Computed values

crystal  space group  case  theory  remark  result  experimental value
orthorhombic AlBN2  Pmc2_1, no. 26  -  DFT (r2SCAN)  -  lattice constant a 2.825 Å; lattice constant b 5.003 Å; lattice constant c 4.554 Å; density 3.395 g/cm³; mean distance to the nearest neighbour 1.659 Å  -
monoclinic ordered SrGa1.5Al0.5  Cm, no. 8  -  N12  -  volume 22.7 Å³/atom  -
cubic IrRhZnGa  F-43m, no. 216  -  DFT (r2SCAN)  -  lowest optical phonon at the zone centre (negative if imaginary) 165.4 cm⁻¹  -
cubic Mg6NPBi2  Fm-3m, no. 225  -  r²SCAN+rVV10  -  energy of formation -0.59 eV/atom  -
VTa4TiC6  P-3m1  -  PET-OMAD-S (machine-learned potential)  -  shear modulus (Hill average) 169.2 GPa; Young's modulus (Hill average) 424.5 GPa; elastic constant C11 505.3 GPa; elastic constant C12 162.9 GPa; elastic constant C13 201.4 GPa; elastic constant C33 455.2 GPa  -
rhombohedral ordered Mg0.2Zn0.8Se0.6Te0.4  R3m, no. 160  biaxial ε∥ = -2%, (0001) plane  PET-OMat-S (machine-learned potential)  -  energy relative to the unstrained cell 6.438 meV/atom; mean in-plane stress, positive in tension -1.968 GPa  -
Li3AgI4  I-42m  -  DFT (PBEsol)  -  volume 32.1 Å³/atom  -
Mg2Al2S3Te2  P-3m1  at 4.5 GPa  rVV10  without LO-TO splitting  top optical phonon 571 cm-1  -
rhombohedral NaScAg2Cl6  R3, no. 146  -  AM05  -  volume 23.5 Å³/atom  -
tetragonal Ti4CrC4  I4/m, no. 87  -  DFT (PBEsol)  without LO-TO splitting  top optical phonon 723 cm-1  -
monoclinic ordered Hf0.5Zr0.5PtSe2Te2  C2/m, no. 12  -  rVV10  -  mean distance from Hf to its 6 nearest neighbours 2.901 Å; mean distance from Zr to its 6 nearest neighbours 2.916 Å  -
tetragonal ScRuZn2  I4/mmm, no. 139  -  DFT (PBEsol)  -  energy of formation -0.40 eV/atom  -
tetragonal Ti3GeO8  P-4m2, no. 115  -  hybrid DFT (HSE06)  -  computed smallest direct gap 3.944 eV  -
tetragonal Ta2Co  I4/mcm, no. 140  (001) biaxial strain, ε∥ = -3%, ε⊥ = 0  PET-OMAD-S (machine-learned potential)  without LO-TO splitting  top optical phonon 311 cm-1  -
cinnabar-type HgSe  -  -  DD-r²SCANH  -  computed smallest direct gap 1.641 eV  HgSe (F-43m): band gap 0.0 eV (zero-gap material)
orthorhombic TiCu  Pmma, no. 51  -  PBEsol+DMFT  -  largest lasting moment of a d shell in the paramagnet 0.303 μB; largest instantaneous moment of a d shell 1.702 μB; mass enhancement of the quasiparticles 1.280  -
BaGaAlSe4  P4/nbm  +0.75% biaxial strain in the (001) plane  rVV10  -  energy relative to the unstrained cell 0.613 meV/atom; mean in-plane stress, positive in tension 0.431 GPa  -
orthorhombic ordered ZrNbAl0.5Ga0.5  Cmcm, no. 63  -  PET-MAD-S 1.6 (machine-learned potential)  -  energy of formation -0.42 eV/atom  -
ZrNbV4  F-43m  -  PET-OMAD-S (machine-learned potential)  -  lowest optical phonon at the zone centre (negative if imaginary) 134.1 cm⁻¹  -
MgTiF6  Fm-3m  -  DFT (PBEsol)  -  static permittivity 6.3  -
rhombohedral MgGeN2  R-3m, no. 166  biaxial ε∥ = -3%, (10-10) plane  DFT (r2SCAN)  -  energy relative to the unstrained cell 28.87 meV/atom; mean in-plane stress, positive in tension -16.82 GPa  -
trigonal CaCd2As2  P-3m1, no. 164  -  DFT (PBEsol)  -  shear modulus (Hill average) 31.84 GPa; Young's modulus (Hill average) 80.36 GPa; elastic constant C11 110.0 GPa; elastic constant C12 39.73 GPa; elastic constant C13 31.01 GPa  -
rhombohedral ordered Ga0.25Al0.75As0.75Sb0.25  R3m, no. 160  -  DFT (r2SCAN)  -  energy of formation -0.47 eV/atom  -
MgCd2Se3  Cmc21  +2% biaxial strain in the (001) plane, other dimensions held  DFT (r2SCAN)  without LO-TO splitting  top optical phonon 262 cm-1  -
vacancy-ordered double perovskite Cs2PtBr6  Fm-3m, no. 225  -  HSE06@PBE  -  computed band gap 2.37 eV  optical gap 1.88 eV (powder)
trigonal TeAsF  P3m1, no. 156  -  PET-MAD-S 1.6+D3(BJ) (machine-learned potential)  doubtful: it relaxed to a cell whose proportions differ from the given one's by over 8%; without LO-TO splitting  top optical phonon 246 cm-1  -
trigonal ZrSn2S4Se2  P3m1, no. 156  under uniaxial strain of -3% in the [11-20] direction  rVV10  -  lowest optical phonon at the zone centre (negative if imaginary) 20.63 cm⁻¹  -
orthorhombic PbO2  Pnnm, no. 58  under 4.5 GPa  DFT (r2SCAN)  -  computed band gap 0.15 eV  PbO2 (β, P42/mnm) at ambient pressure: optical gap 1.7 eV
orthorhombic Ta2Al3Co3  C222, no. 21  -  LAK  doubtful  net moment 0.47 μB/atom  -
MnCoRuSn  Pmmm  -  hybrid DFT (HSE06)  doubtful  shear modulus (Hill average) 76.31 GPa; Young's modulus (Hill average) 193.2 GPa; Poisson's ratio (Hill average) 0.266; longitudinal speed of sound in a polycrystal 5.098 km/s; transverse speed of sound in a polycrystal 2.879 km/s; elastic Debye temperature 386.2 K  -
NbW2S4Te2  Cm  at 1.5 GPa  r²SCAN+D3(BJ)  -  longest distance from Te to its first shell of neighbours 2.717 Å; change in volume -3.154 %  -
LaYO3  P-6m2  -  DFT (r2SCAN)  -  volume 20.6 Å³/atom  -